Si2CGe [P3m1], (11-20) face, slab thickness = 3.4 Å by DFT (PBEsol) -> surface energy 0.51 J/m2
Pt3S2Se4 [P-3m1], bismuth dopant on a platinum site (next to 6 Se), on 1 of 12 sublattice sites by DFT (PBE) (remark: doubtful: it includes the strain energy of another functional's geometry) -> substitution energy 1.07 eV
ZrTiN2 [R-3m], neutral N interstitial, 28-atom cell, from the pure elements by MACE-MPA-0 (machine-learned potential) -> formation energy 3.19 eV
Zn6SeSTe4 [C222] by DFT (PBEsol) (remark: doubtful: it includes the strain energy of another functional's geometry) -> formation energy -0.46 eV/atom
TiWTaC3 [Pm], neutral Ta vacancy (site 1 of 2), 24-atom cell by MS2 -> density of states within about 0.4 eV of the Fermi level 0.315 states/eV per atom
ilmenite-type TiZnO3, (0001) face, slab thickness = 13.8 Å by DFT (PBEsol) -> surface energy 0.62 J/m2
InSc5N6 [P2/m], neutral scandium-site vacancy (site 2 of 3), supercell size: 24 atoms, reference: pure elements by DFT (PBEsol) -> formation energy 9.75 eV
SnPb2Se3 [P-3m1], indium dopant on a tin site, on 1 of 4 sublattice sites by DFT (PBEsol) -> computed gap between filled and empty levels 0.000 eV
Sb2SeTe2 [R3m] by DFT-LDA -> computed smallest direct gap 0.197 eV [measured: Sb2SeTe2 (R-3m): band gap 0.34 eV (296 K, optical transmission)]
Sb2Se2Te [R3m], sheet, 1 layer thick by DFT-LDA (remark: doubtful) -> electron affinity 5.10 eV
Co2CdSb2P6O24 [R-3] by DFT (PBE) -> largest spin moment on one atom 2.985 μB
epsilon-Ag3Sn [Pmmn], (100) surface, 9.8 Å film by PET-MAD-S 1.6 (machine-learned potential) -> surface energy 0.72 J/m2
Sc2CSe [R3m], neutral Sc vacancy (3-fold site), 28-atom cell, from the pure elements by MACE-MPA-0 (machine-learned potential) -> formation energy -1.36 eV
FeCo [Imma], (001) face, slab thickness = 16.1 Å by MEAM (force field) -> surface energy 2.46 J/m2
MoSeTe [Pm], antimony dopant on a tellurium site (site 3 of 4), 12.5% Sb-doped by r2SCAN+D3(BJ) -> lattice constant a 6.144 Å, lattice constant b 3.349 Å, lattice constant c 13.54 Å, mean distance from the doped site to its 3 nearest neighbours 2.748 Å, change in volume per atom -0.520 %
1T-SnSSe, sheet, 3-layer-thick film by DFT-LDA -> cleavage energy 0.19 J/m2